DFT results

Crystal  Space group  expt.  Method  Remark  Highest zone-center phonon frequency [cm-1]
fluorite CdF2  Fm-3m  highest zone-centre phonon 315 cm⁻¹ (300 K, Raman scattering)  hybrid DFT (HSE06)  without LO-TO splitting  300
scheelite-type calcium molybdate  I41/a  highest zone-centre phonon 877 cm⁻¹ (Raman spectroscopy)  PET-OMAD, harmonic, on a structure that the potential relaxed and DFT didn't  without LO-TO splitting  863